Simulation summary

Task: estimate the r2SCAN meta-GGA result for SrPd3 [R-3m].
Answer: states at the Fermi level 0.82 per eV per atom

Q: What does r2SCAN meta-GGA give for B$_2$Pu [P6/mmm]?
A: The resistivity times mean free path along worst axis is 13.9 ×10⁻¹⁶ Ω m².

Task: estimate the HSE06 hybrid DFT result for LaTiO3 [R-3c].
Answer: calculated least direct gap 2.43 eV
In experiments on LaTiO3 (orthorhombic perovskite, Pbnm, Pnma), the band gap is 0.2 eV.

Q: What does r2SCAN meta-GGA give for BaRh4B [P6/mmm]?
A: The volume is 16.3 Å³/atom.

Task: estimate the r2SCAN meta-GGA result for Au$_4$GeSr$_5$ [P4/mmm].
Answer: colour CIELAB (L*) 74, colour CIELAB (a*) 4, colour CIELAB (b*) 26 and colour CIELAB (C*) 26

Q: What does r2SCAN meta-GGA give for wurtzite SZn?
A: The quadrupole coupling size (S) is 0.497 MHz and the highest NQR line (S) is 0.249 MHz.

Q: What does r2SCAN meta-GGA give for Ba2CaIr3O12 [C2/m]?
A: The formation energy is -1.59 eV/atom.

Task: estimate the r2SCAN+rVV10 shifted to the HSE06 gap result for BrFGa [P$\bar{1}$].
Answer: onset of direct absorption at 1 per μm 4.51 eV, calculated onset above band gap 0.15 eV, onset of direct absorption at 10 per μm 4.63 eV, direct absorption at 589 nm 0.00 per μm and efficiency of an ideal solar cell 0.5 μm thick by direct absorption 0.0 %

Q: What does r2SCAN meta-GGA give for ScZr2Sb2 [P4/mbm]?
A: The mean Bader charge (Sc) is 1.31 e, the mean Bader charge (Zr) is 1.08 e and the mean Bader charge (Sb) is -1.73 e.

Task: estimate the r2SCAN meta-GGA result for As$_2$CuNa$_5$ [P6$_3$/mmc].
Answer: volume 23.8 Å³/atom

Task: estimate the r2SCAN+rVV10 result for C$_{24}$H$_{36}$N$_2$O$_4$S$_2$ [P$\bar{1}$].
Answer: hole mass (at 2° from a) 10 m_e

Task: estimate the r2SCAN meta-GGA result for CuGaMg$_3$PtY$_3$ [P$\bar{6}$].
Answer: field gradient Vzz (Cu) 1.70 ×10²¹ V/m², field gradient's asymmetry (Cu) 0.00, quadrupole coupling size (Cu) 9.05 MHz, highest NQR line (Cu) 4.53 MHz, field gradient Vzz (Ga) 3.03 ×10²¹ V/m² and field gradient's asymmetry (Ga) 0.00

Task: estimate the r2SCAN meta-GGA result for Hf$_2$Pd$_4$Sb$_4$Zr [Pm].
Answer: states at the Fermi level 0.15 per eV per atom

Q: What does r2SCAN meta-GGA give for FeIr$_2$Mg [Fm$\bar{3}$m]?
A: The elastic constant (C11) is 314 GPa, the elastic constant (C12) is 159 GPa and the elastic constant (C44) is 136 GPa.

Q: What does r2SCAN+rVV10 give for Cs$_2$NpSc$_2$Te$_6$ [C2/m]?
A: The mean Bader basin volume (Cs) is 39.9 Å³, the mean Bader basin volume (Sc) is 12.0 Å³, the mean Bader basin volume (Np) is 22.0 Å³ and the mean Bader basin volume (Te) is 47.1 Å³.

Task: estimate the r2SCAN+rVV10 result for Au$_2$O$_7$Te$_2$ [Pba2].
Answer: energy above hull 117 meV/atom, cohesive energy 3.61 eV/atom, density 7.80 g/cm³ and formation energy with spin-orbit coupling -0.653 eV/atom

Q: What does r2SCAN+rVV10 give for C$_9$H$_{12}$N$_2$O$_5$ [P2$_1$]?
A: The mean Bader charge (C) is 0.68 e, the mean Bader charge (H) is 0.22 e, the mean Bader charge (O) is -1.22 e and the mean Bader charge (N) is -1.34 e.

Q: What does r2SCAN meta-GGA give for TiSb(PO4)3 [R3c]?
A: The energy above hull is 0.0 meV/atom, the cohesive energy is 5.41 eV/atom, the density is 3.27 g/cm³ and the formation energy with spin-orbit coupling is -2.381 eV/atom.

Task: estimate the r2SCAN meta-GGA result for Zr2PdAu3Al2 [P3m1].
Answer: wavelength (dip in reflectance) 720 nm and reflectance (dip in reflectance) 43 %

Q: What does r2SCAN meta-GGA give for MgZn [Pnma]?
A: The nearest neighbours (Zn–Zn) is 2.70 Å and the nearest neighbours (Mg–Zn) is 2.74 Å.

Q: What does r2SCAN+SOC give for C8H20N22O6 [P-1]?
A: The valence spin splitting is 0.00 meV, the valence spin splitting coefficient α is 0.00 eV Å, the conduction spin splitting is 0.00 meV and the conduction spin splitting coefficient α is 0.00 eV Å.

Task: estimate the r2SCAN+U result for Ti5O9 [P1].
Answer: elastic constant (C45) -10.2 GPa, elastic constant (C46) 12.3 GPa and elastic constant (C56) 5.9 GPa

Q: What does r2SCAN meta-GGA give for Co$_4$La$_3$P$_4$ [Immm]?
A: The plasma frequency is 2.40 eV, the rms Fermi velocity is 2.29 ×10⁵ m/s, the resistivity times mean free path is 21.7 ×10⁻¹⁶ Ω m², the lowest plasma frequency is 2.22 eV, the highest plasma frequency is 2.64 eV and the resistivity times mean free path along best axis is 19.4 ×10⁻¹⁶ Ω m².

Q: What does r2SCAN meta-GGA give for Ni$_8$RhTe$_8$ [Fm$\bar{3}$m]?
A: The field gradient Vzz (Ni) is -4.44 ×10²¹ V/m², the field gradient's asymmetry (Ni) is 0.00, the quadrupole coupling size (Ni) is 17.4 MHz, the highest NQR line (Ni) is 8.70 MHz and the field gradient Vzz (Rh) is 0.00 ×10²¹ V/m².

Q: What does r2SCAN shifted to the HSE06 gap give for O$_6$PbRaSi$_2$ [Cmcm]?
A: The refractive index at long wavelengths is 1.77, the electronic permittivity is 3.13, the refractive index at 589 nm is 1.80, the birefringence at long wavelengths is 0.027, the birefringence at 589 nm is 0.028 and the Abbe number is 41.

Q: What does r2SCAN+rVV10 give for C4H2Cl2N4O3 [P21/c]?
A: The volume is 12.6 Å³/atom.
Measurements on it find a volume of 13.05 Å³/atom (100 K, diffraction).

Q: What does r2SCAN meta-GGA give for CuGaPt$_2$Sr [I$\bar{4}$m2]?
A: The plasma frequency is 4.38 eV, the rms Fermi velocity is 5.89 ×10⁵ m/s, the resistivity times mean free path is 16.7 ×10⁻¹⁶ Ω m², the lowest plasma frequency is 3.51 eV, the highest plasma frequency is 4.75 eV and the resistivity times mean free path along best axis is 14.3 ×10⁻¹⁶ Ω m².

Task: estimate the r2SCAN meta-GGA result for ScSn$_2$Y$_3$ [Ibam].
Answer: net spin moment (with spin-orbit coupling) 0.12 μB per formula unit

Q: What does r2SCAN meta-GGA give for InLa$_2$Sc [I4/mmm]?
A: The field gradient Vzz (La) is -12.8 ×10²¹ V/m², the field gradient's asymmetry (La) is 0.00, the quadrupole coupling size (La) is 63.9 MHz, the highest NQR line (La) is 13.7 MHz, the field gradient Vzz (Sc) is -0.91 ×10²¹ V/m² and the field gradient's asymmetry (Sc) is 0.00.

Q: What does r2SCAN+rVV10 give for BiInS3 [Ama2]?
A: The electrons per atom (filled shells, S 3p) is 4.6 and the band centre from the valence band top (filled shells, S 3p) is -2.34 eV.

Q: What does r2SCAN shifted to the HSE06 gap give for Ge$_6$N$_8$Sr [Imm2]?
A: The onset of direct absorption at 1 per μm is 4.56 eV, the calculated onset above band gap is 0.38 eV, the onset of direct absorption at 10 per μm is 4.73 eV, the direct absorption at 589 nm is 0.00 per μm and the efficiency of an ideal solar cell 0.5 μm thick by direct absorption is 0.0 %.

Q: What does r2SCAN+rVV10 give for Ba$_2$Se$_6$Tl$_3$U [C2/m]?
A: The mean electron effective mass is 4.70 m_e.